First-principles data

Compound & Symmetry & Case & Method & Result & experiment \\
\hline
C10H12P2O4 & P-1, No. 2 & at a pressure of 2 GPa & r²SCAN+D3(BJ) & volume 9.2 Å³ per atom & - \\
AsNO & I212121 & - & HSE & bulk modulus 45 GPa & - \\
Au2Sr & P6/mmm, No. 191 & - & vdW-DF & volume 27.6 Å³ per atom & Au2Sr (Imma): volume = 24.15 Å³/atom (diffraction) \\
NiGe & C2/m & +1.5% biaxial strain in the (001) plane & LDA & density of states within about 0.2 eV of the Fermi level 0.422 states/eV per atom & - \\